TiSn3O5 in Pmc21 | HSEsol | calculated band gap 2.04 eV
BiSc3S6 in R3 | r2SCAN meta-GGA | calculated band gap 1.80 eV
Tl8Ru8O27 in P-4m2 | HSE06 hybrid DFT | calculated band gap 0.17 eV
Sr4Sb2O in Pnma | HSE06 with spin-orbit coupling | calculated band gap 1.57 eV
Sm3AlO6 in R-3 | HSE06 hybrid DFT (remark: 4f levels left out) | calculated band gap 5.76 eV
La4Bi2MgO4 in I4/mmm | HSE06 hybrid DFT | calculated band gap 0.59 eV
CsNaSe2 in P63/mmc | HSE06 hybrid DFT | calculated band gap 1.49 eV
ScTi4C5 in I4/m | r2SCAN meta-GGA | calculated band gap 0.00 eV
NaBiTe2 in Fd-3m | HSE06 with spin-orbit coupling | calculated band gap 0.91 eV
Ni7Cu5 in P63 | HSE06 hybrid DFT | calculated band gap 0.00 eV
Ac2NiPdIn in Pmc21 | r2SCAN meta-GGA | calculated band gap 0.00 eV
BaLaYSnOS in P4/nmm | r²SCAN+rVV10 | calculated band gap 0.00 eV
BeS2O7 in P-421m | HSE06 hybrid DFT | calculated band gap 7.97 eV
ThCr2Si2-type BaPd2As2 in I4/mmm | r2SCAN meta-GGA | calculated band gap 0.00 eV; vs observed: band gap = 0 eV (a metal, no gap)
Hf3ZrO8 in P-1 | HSE06 hybrid DFT | calculated band gap 5.54 eV
tialite (aluminum titanate) | HSE06 hybrid DFT | calculated band gap 4.75 eV
Sr2CaSn2O7 in Cmc21 | HSE06 hybrid DFT | calculated band gap 4.43 eV
KAcTe2 in R-3m | r²SCANh | calculated band gap 2.73 eV
La3Al5O12 in Ia-3d | r2SCAN meta-GGA | calculated band gap 4.12 eV
SrReO4 in Cmcm | HSE06 hybrid DFT | calculated band gap 0.00 eV
CsPt4Si4 in I422 | r2SCAN meta-GGA | calculated band gap 0.00 eV
Si33C31 in Pm | DD-r²SCANH | calculated band gap 2.33 eV
α-lithium aluminate | PBE0 | calculated band gap 9.23 eV
AcGa2 in P6/mmm | r²SCAN+rVV10 | calculated band gap 0.00 eV
Cs2Nb3F9 in C2/m | r²SCAN+rVV10 | calculated band gap 1.68 eV
DyIn3O6 in Pcca | HSE06 hybrid DFT (remark: 4f levels left out) | calculated band gap 3.06 eV
silver chromate (Ag2CrO4) in Fddd | HSE06 hybrid DFT | calculated band gap 1.66 eV; vs observed: Ag2CrO4 (Pnma): band gap = 1.8 eV
VWC in Pna21 | r2SCAN meta-GGA | calculated band gap 0.00 eV
molybdenum trioxide (MoO3) in R-3 | r²SCAN+U | calculated band gap 2.52 eV; vs observed: MoO3 (Pnma): band gap = 2.9 eV (direct)
ScHfGe in P4/nmm | r2SCAN meta-GGA | calculated band gap 0.00 eV
scandium monoselenide (ScSe) in P63/mmc | r2SCAN meta-GGA | calculated band gap 0.00 eV
Al32SbN31 in P-43m | r2SCAN meta-GGA | calculated band gap 1.77 eV